Computed values

monoclinic copper germanium sulfide / r²SCAN0 / calculated smallest direct gap 2.256 eV [expt.: band gap 1.65 eV (powder, 295 K, quantum-efficiency edge)]
In3Al3As4P2 [Cm], at a pressure of 0.5 GPa / GW (G₀W₀@r²SCAN) / calculated smallest direct gap 1.794 eV
ordered Mg0.25Hg0.75S [R3m], +2.4% biaxial strain parallel to (0001), zero out-of-plane strain / GW (G₀W₀@r²SCAN) / calculated smallest direct gap 0.637 eV
Al5Sb3Te3 [Pmm2] / WC / calculated smallest direct gap 0.749 eV
ordered Cs0.5K0.5Te0.5Se0.5 [P3m1] / r2SCAN / calculated smallest direct gap 1.198 eV
Na5H4F [R-3m] / DD-r²SCANH / calculated smallest direct gap 7.141 eV
B3AlSb3As [Pmm2] / HSE06 / calculated smallest direct gap 0.545 eV
LuZrSbO6 [P312], in the unit cell of LaZrSbO6 / PBEsol+SOC / calculated smallest direct gap 2.846 eV
Hf2Zr2SSe7 [P3m1], +3% biaxial strain in the (0001) plane / HSE06 / calculated smallest direct gap 1.716 eV
SiGeC2 [P3m1] / PBEsol / calculated smallest direct gap 3.150 eV
C4H9N [P21/c], shear strain of +2.25% between the [100] and [010] directions / CAM-B3LYP (remark: doubtful: the cell may not be fully relaxed) / calculated smallest direct gap 8.680 eV
ordered Sn0.5Ge2Si0.5N4 [I-4] / HSE06 / calculated smallest direct gap 3.311 eV
Cs2Pb2STe2 [C2/m] / CAM-B3LYP / calculated smallest direct gap 4.006 eV
Ti3SnO8 [Immm] / HSE06 / calculated smallest direct gap 3.436 eV
C6H4BrNO [P21], at a pressure of 1 GPa / optPBE-vdW (remark: doubtful: it relaxed to a cell whose proportions differ from the given one's by over 8%) / calculated smallest direct gap 0.803 eV
AlSe [P63mc] / RS-DDH / calculated smallest direct gap 3.152 eV
cobalt phosphoselenide (CoPSe) [P213] / r2SCAN / calculated smallest direct gap 1.421 eV
Cs2SnF2Br4 [C2/m] / HSE06 / calculated smallest direct gap 3.764 eV
MgPb4SSe4 [I4/m], at a pressure of 6 GPa / HSE06 / calculated smallest direct gap 1.250 eV / hole mass (harmonic mean over directions) 0.173 m_e
ordered Si0.5Ge0.5 [P3m1] / HSE06 / calculated smallest direct gap 1.307 eV / shear modulus (Hill average) 63.08 GPa / Young's modulus (Hill average) 151.8 GPa / elastic constant C11 177.3 GPa / elastic constant C12 46.46 GPa / elastic constant C13 31.57 GPa
ordered K0.5Na0.5TaO3 [Amm2], at a pressure of 7.5 GPa / HSE06@PBE / calculated smallest direct gap 4.292 eV
Cs2K4I5Br [Amm2], shear strain of +1.8% between the [001] and [010] directions / HSE06 / calculated smallest direct gap 4.779 eV / hole mass (harmonic mean over directions) 1.209 m_e / energy relative to the unstrained cell 0.118 meV/atom / shear stress 0.054 GPa
C14H14N4O6 [P-1], at a pressure of 2 GPa / DD-RSH-CAM / calculated smallest direct gap 5.769 eV
SrAl2ZrO6 [R32] / PBE0@PBE / calculated smallest direct gap 6.123 eV